Compound; Symmetry; Case; Method; Computed VBM–CBM gap [eV]; expt.
Rb3Nb2AsSe11; Cc; -; HSE06+D3; 1.93; -
NaMgF3; Pnma; -; OFR2; 7.18; -
rock-salt RbBr; Fm-3m; on the r2SCAN+rVV10 structure; HLE17; 5.94; band gap = 7.7 eV (single crystal)
alpha-manganic oxide; Pbca, #61; -; HSE06+D3; 2.25; Mn2O3 (ζ, perovskite, P-1): band gap = 0.45 eV (direct)
aluminium nitride; -; -; optB88-vdW; 4.26; band gap = 6.2 eV (wurtzite, 298 K)
normal spinel magnesium aluminium oxide; -; on the r2SCAN structure; DD-RSH-CAM; 9.32; -
As2 Cd4 I3; Pa-3, #205; -; r²SCAN+rVV10; 1.82; -
niobium iron antimonide; F-43m, #216; -; revPBE+D3; 0.54; band gap = 0.51 eV (at an unstated temperature, from high-temperature transport measurements)